Compound  Space group  Case  Method  Calculated band gap [eV]  measured
platinum sulfide PtS₂  P6₃mc, no. 186  -  HSE06+D3(BJ)  1.53  PtS2 (P-3m1): band gap = 0.7 eV (powder, quoted from Hulliger)
hafnium platinum sulfide Hf₂PtS₆  P3̄m1, no. 164  -2% uniaxial strain along [11-20]  HSE06+D3  1.46  -